At the r2SCAN meta-GGA level, warwickite Fe$_2$BO$_4$ [Pnma, no. 62] shows a largest spin moment on one atom of 3.980 μB.

At the rev-vdW-DF2 level, Mo1 Se4 Ti1 [P$\bar{6}$m2, no. 187] shows a formation energy of -0.84 eV per atom.

According to PET-OMat-S (machine-learned potential), K2 Nb1 O6 Ta1 [P4/mmm, no. 123] (+1.2% shear strain between [100] and [001]) has an energy relative to the unstrained cell of 0.550 meV/atom and a shear stress of 1.107 GPa.

Measurements on Al0.75Ga0.25N (alloy, wurtzite, P63mc) find a band gap of 5.25 eV (film, 300 K, deep-UV photoluminescence). At the HSE06@PBE level, Al3 Ga1 N4 [P$\bar{4}$3m, no. 215] (-1% biaxial strain in the (001) plane) shows a calculated band gap of 4.61 eV.

At the DFT (PBE) level, Ge2 N4 Sn1 [P2$_1$/m, no. 11] shows a volume of 14.2 Å³ per atom.

At the PBE0 level, scandium orthotantalate (ScTaO$_4$) [I$\bar{4}$m2, no. 119] shows a calculated smallest direct gap of 5.259 eV.

At the r2SCAN meta-GGA level, Cd2 S3 Se2 Zn3 [R3m, no. 160] shows a volume of 23.1 Å³ per atom.

At the MS2 level, N5 Ta1 Ti4 [P$\bar{6}$m2, no. 187] shows a magnetic moment of 0.29 μB per atom.